Computed values

HSEsol run on Ti3Co2Cu (P4/mmm), +1.5% shear strain between [001] and [100] finished: calculated band gap = 0.00 eV
HISS run on Pb3Zn2S2Te3 (Imm2), in the unit cell of Cd3Zn2S2Te3 finished: calculated band gap = 0.45 eV
HSE run on Sb8Se9 (R-3m), (0001) plane strained biaxially by +1% finished: calculated band gap = 0.00 eV
GGA-PBEsol run on Ti2TaMoCu2 (P4mm) finished: atomic volume = 14.6 Å³/atom
GGA-PBEsol run on CeCuCd (P-62m) finished: a = 7.081 angstrom, length of lattice vector c = 4.264 angstrom, density ρ = 8.505 g/cc, ⟨d_NN⟩ = 2.821 angstrom [experimental value: a = 7.596, c = 4.116 Å]
GGA-PBEsol run on ZnAl2O4 (Cmcm) finished: lowest zone-centre optic mode frequency (negative when imaginary) = 57.83 cm-1, one-third of the trace of the high-frequency dielectric tensor = 3.804, polarization-averaged long-wavelength refractive index = 1.950 [experimental value: ZnAl2O4 (Fd-3m): refractive index 1.78 (single crystal, at 589 nm, 298 K)]
GGA-PBEsol run on EuAg2Si2 (I4/mmm), (110) plane strained biaxially by +0.8% finished: atomic volume = 18.8 Å³/atom [experimental value: unstrained EuAg2Si2 (I4/mmm): volume 19.37 Å³/atom (diffraction)]
DD-r2SCANH run on GeAs2O7 (P6_3/m) finished: calculated band gap = 6.59 eV
GGA-PBEsol run on UAs (Fm-3m) finished: density of electronic states g(E) within roughly 0.2 eV on either side of the Fermi level = 2.972 states/eV per atom, Fermi velocity averaged over the Fermi surface = 1.223 10⁵ m/s, DOS spin polarization near E_F = 71.11 %, Hill-averaged shear modulus G_H = 36.74 GPa, Hill-averaged Young's modulus = 98.04 GPa, c11 = 281.0 GPa
r²SCAN run on RuCo2IrRh2Al6 (Pmm2), Pmm2 configuration, 17% heteroatomic pairs finished: net magnetic moment μ = 0.06 μB per atom
HSE run on C13H11Br2N2Sb (Cm), (001) plane strained biaxially by +1.6% finished: electron band mass = 3.21 m₀
optB86b-vdW run on MgZrIrIn (F-43m) finished: harmonic mean of the directional hole effective masses = 0.555 m₀, Hill-averaged shear modulus G_H = 48.97 GPa, Hill-averaged Young's modulus = 131.2 GPa, c11 = 160.4 GPa, c12 = 124.7 GPa
GGA-PBEsol run on Au3Cu4In2 (C2/m) finished: bulk modulus K = 140 GPa
MACE-MPA-0 (machine-learned potential) run on MgLaZn2In (C2) finished: v_t (polycrystal) = 2.338 km s⁻¹, Debye characteristic temperature from elastic data = 272.4 K
HSE run on wurtzite MgTe (P63mc), -4.5% uniaxial strain along [11-20] finished: atomic volume = 33.1 Å³/atom [experimental value: unstrained MgTe (P63mc): volume 32.42 Å³/atom (diffraction)]
HSE run on Ta4Ir5P5 (I-4), at 4 GPa finished: calculated band gap = 1.66 eV